{"formula": "fluorite-type PtAl2", "case": "titanium at the platinum position, substituted fraction x = 1/8", "xc": "r2SCAN meta-GGA", "unit cell dimension a [Å]": 5.958, "average distance from the dopant site to its 8 nearest neighbors [Å]": 2.730, "lattice volume change on a per-atom basis [%]": 2.756}
{"formula": "orthorhombic Fr4AuBr3", "sg": "Cmmm", "case": "silver at the gold position, substituted fraction x = 1/4", "xc": "HSE06 hybrid DFT", "unit cell dimension a [Å]": 10.67, "lattice parameter b [Å]": 15.06, "c lattice constant [Å]": 5.317, "average distance from the dopant site to its 6 nearest neighbors [Å]": 3.841, "lattice volume change on a per-atom basis [%]": 0.750}
{"formula": "monoclinic ordered InTe0.25Se0.5S0.25", "sg": "Pm", "case": "lead at the indium position (site 4 of 8), substituted fraction x = 1/16", "xc": "r2SCAN+D3(BJ)", "unit cell dimension a [Å]": 7.075, "lattice parameter b [Å]": 4.086, "c lattice constant [Å]": 17.11, "average distance from the dopant site to its 4 nearest neighbors [Å]": 2.850, "lattice volume change on a per-atom basis [%]": 1.315}
{"formula": "monoclinic TiCoPt2Al2", "sg": "Pm", "xc": "r2SCAN meta-GGA", "unit cell dimension a [Å]": 3.854, "lattice parameter b [Å]": 3.923, "c lattice constant [Å]": 5.870, "density [g/cc]": 10.91, "average nearest-neighbor distance [Å]": 2.574, "mean nearest-neighbour (NN) distance of cobalt for a coordination number of 12 [Å]": 2.675}
{"formula": "H4Pb2CuO4Cl2", "sg": "P4mm", "case": "Br substituting for Cl (1-fold site), 1 in 4", "xc": "HSE06 hybrid DFT", "unit cell dimension a [Å]": 5.912, "c lattice constant [Å]": 5.693, "average distance from the impurity site to its closest neighbour [Å]": 2.667, "lattice volume change on a per-atom basis [%]": 2.354}
{"formula": "tetragonal CaSnS2", "sg": "P4/nmm", "case": "germanium at the tin position, substituted fraction x = 1/8", "xc": "HSE06 hybrid DFT", "unit cell dimension a [Å]": 4.057, "c lattice constant [Å]": 11.57, "average distance from the dopant site to its 6 nearest neighbors [Å]": 2.828, "lattice volume change on a per-atom basis [%]": -1.301}
{"formula": "triclinic AuCoF6", "sg": "P-1", "xc": "r2SCAN+rVV10", "unit cell dimension a [Å]": 4.854, "lattice parameter b [Å]": 4.904, "c lattice constant [Å]": 5.336, "density [g/cc]": 5.969, "average nearest-neighbor distance [Å]": 1.880, "mean nearest-neighbour (NN) distance of cobalt for a coordination number of 2 [Å]": 1.757}
{"formula": "cubic Fe3O4", "sg": "Fd-3m", "xc": "DFT (PBEsol)", "unit cell dimension a [Å]": 8.046, "expt.": "a = 8.394 Å (inverse spinel)"}
{"formula": "TiGe2", "case": "(0001) film, approximately 11 Å thick", "xc": "DFT (PBEsol)", "unit cell dimension a [Å]": 4.881, "lattice parameter b [Å]": 8.453, "average nearest-neighbor distance [Å]": 2.635, "z_max − z_min of the atomic positions [Å]": 9.097}
{"formula": "cubic Ca3AlO", "sg": "Pm-3m", "case": "sodium at the calcium position, substituted fraction x = 1/24", "xc": "r2SCAN meta-GGA", "unit cell dimension a [Å]": 4.821, "average distance from the dopant site to its 2 nearest neighbors [Å]": 2.514, "lattice volume change on a per-atom basis [%]": -0.207}
{"formula": "monoclinic MgCd5Te6", "sg": "P2", "case": "zinc at the cadmium position (site 3 of 3), substituted fraction x = 1/10", "xc": "r2SCAN meta-GGA", "unit cell dimension a [Å]": 6.532, "lattice parameter b [Å]": 6.532, "c lattice constant [Å]": 10.22, "average distance from the dopant site to its 4 nearest neighbors [Å]": 2.682, "lattice volume change on a per-atom basis [%]": -1.683}
{"formula": "tetragonal Pd6AgSb", "sg": "P4/mmm", "xc": "r2SCAN meta-GGA", "unit cell dimension a [Å]": 5.593, "c lattice constant [Å]": 4.044}
{"formula": "tetragonal ordered Zr0.5Ti0.5SiSe", "sg": "P4mm", "xc": "r2SCAN meta-GGA", "unit cell dimension a [Å]": 3.519, "c lattice constant [Å]": 8.677}
{"formula": "cubic Mg4LaY", "sg": "F-43m", "case": "silver at the magnesium position, substituted fraction x = 1/32", "xc": "r2SCAN meta-GGA", "unit cell dimension a [Å]": 8.644, "average distance from the dopant site to its 6 nearest neighbors [Å]": 2.980, "lattice volume change on a per-atom basis [%]": -0.885}
{"formula": "rhombohedral Cd6HgS5Se2", "sg": "R3m", "xc": "r2SCAN meta-GGA", "unit cell dimension a [Å]": 4.211, "c lattice constant [Å]": 72.28}
{"formula": "monoclinic ordered In0.75Al0.25Sb", "sg": "C2", "xc": "r2SCAN meta-GGA", "unit cell dimension a [Å]": 9.133, "lattice parameter b [Å]": 12.91, "c lattice constant [Å]": 4.568}